Simulation summary

HgCd3O4 [Pmn21] by r2SCAN (remark: without scattering by electrons) → lattice thermal conductivity along the a axis at 300 K from the Boltzmann transport equation with r2SCAN 1.65 W m⁻¹ K⁻¹, lattice thermal cond. κ_latt ∥ b (T = 300 K, r2SCAN, Boltzmann eq.) 1.50 W m⁻¹ K⁻¹, c-axis lattice thermal conductivity at 300 K from the Boltzmann transport equation with r2SCAN 2.29 W m⁻¹ K⁻¹, average lattice thermal conductivity κL at 300 K without isotope scattering (Boltzmann transport equation, r2SCAN) 1.83 W m⁻¹ K⁻¹, κL along the highest-κ direction at 300 K (r2SCAN, BTE) 2.29 W m⁻¹ K⁻¹
Sb10S3 [R-3m], (0001) surface by r²SCAN+D4 → WF 4.25 eV
Au11Sr3 [Immm, orthorhombic] by r2SCAN → density 12.93 g/cc, formation energy with respect to competing phases 12 meV/atom, cohesive energy 3.63 eV/atom, total density of states (TDOS) at EF 0.24 per eV per atom
SnAlAgSe4 [I-4, tetragonal] by r²SCAN+rVV10 → lattice thermal conductivity along the a axis at 300 K from the Boltzmann transport equation with r2SCAN 1.94 W m⁻¹ K⁻¹, lattice thermal cond. κ_latt ∥ b (T = 300 K, r2SCAN, Boltzmann eq.) 1.94 W m⁻¹ K⁻¹, c-axis lattice thermal conductivity at 300 K from the Boltzmann transport equation with r2SCAN 2.10 W m⁻¹ K⁻¹, cutoff MFP giving half of the total lattice thermal conductivity at 300 K by the BTE with the r2SCAN meta-GGA 58.9 nm, average lattice thermal conductivity κL at 300 K without isotope scattering (Boltzmann transport equation, r2SCAN) 2.01 W m⁻¹ K⁻¹, four-phonon contribution to the total scattering rate of heat-carrying phonons at 300 K (BTE, r2SCAN) 18.9 %
GaAlO3 [R-3] by r2SCAN → density 5.30 g/cc, formation energy with respect to competing phases 13 meV/atom, cohesive energy 5.68 eV/atom
Au2Se3O10 [Cmc21, orthorhombic] by an independent-particle absorption spectrum (r²SCAN, shifted to HSE06's gap) → computed optical absorption edge minus bandgap 0.59 eV, refractive-index anisotropy at 589 nm 0.257, RI at 589 nm 2.09
BeZnTe2 [I-42d, tetragonal], temperature: 300 by Boltzmann equation in the hybrid HSE06 → HSE06 lattice thermal conductivity κ_lat at 300 K, averaged over x, y and z 16.1 W m⁻¹ K⁻¹, phonon thermal conductivity κph in the direction where it is lowest, from the Boltzmann equation with HSE06 at 300 K 15.44 W m⁻¹ K⁻¹, κL anisotropy (max/min) at 300 K from the HSE06 phonon BTE 1.07, phonon ⟨Γ/ω⟩ at 300 K (HSE06, BTE) 0.50 %, ratio of coherences' conductivity κC to total lattice thermal conductivity at 300 K (Boltzmann equation, HSE06) 1.00 %
CrPO4 [Imma] by r²SCAN+U → V/N 11.9 Å^3/atom; vs measured: volume 11.74 Å³/atom (diffraction)
Sn2Ga2S5 [Pna21, orthorhombic] by HSE06 → minimum direct CB1–CB2 splitting near the CBM (HSE06, up to 5 eV) 0.02 eV
Mn2WB4 [Immm, orthorhombic] by r2SCAN → density 9.37 g/cc, cohesive energy 5.99 eV/atom, total density of states (TDOS) at EF 0.30 per eV per atom
Bi4CaS7 [Cm, monoclinic], (001) surface, alternate slab termination by r²SCAN+rVV10 → surface formation energy 0.33 J m⁻²
InPb4Te5 [I4/mmm, tetragonal] by r²SCAN+rVV10, from the Fermi surface → average plasma frequency 2.13 eV
InHg8 [C2/m, monoclinic], (20-3) surface by r²SCAN+rVV10 → surface formation energy 0.45 J m⁻²
PdCuSbS3 [P212121, orthorhombic] by r²SCAN+rVV10 → E_f -0.41 eV/atom
Ca6MnO8 [Fm-3m] by r2SCAN → bulk modulus K 117 GPa
Hf3C2N [Immm, orthorhombic], (010) surface by r2SCAN → WF 3.00 eV
ThHfN2 [I41/amd] by r2SCAN → magnetic moment per atom 0.00 μB per atom
Ga3LaCaS7 [Cmm2, orthorhombic] by r²SCAN+rVV10 → computed band-gap energy 2.71 eV
SnCdGeAsP [P1, triclinic] by HSEsol → V/N 23.3 Å^3/atom
GaHf2Sb3 [P-4m2, tetragonal], (001) surface by r2SCAN → surface formation energy 0.83 J m⁻²
Sn2CaP2 [P63/mmc, hexagonal] by HSE06 → computed min. direct gap 1.62 eV
Bi2PbBa3O9 [C2/m, monoclinic] by r2SCAN → magnetic moment per atom 0.00 μB per atom
Fe5Pd [Cmmm], (021) surface by r2SCAN → surface formation energy 2.30 J m⁻²
Ba2GdNbO6 [I4/m] by Meep, on r²SCAN with the gap of HSE06 → WGP extinction ratio at 365 nm 0.0 dB, transmission of the wire grid at 365 nm 96 %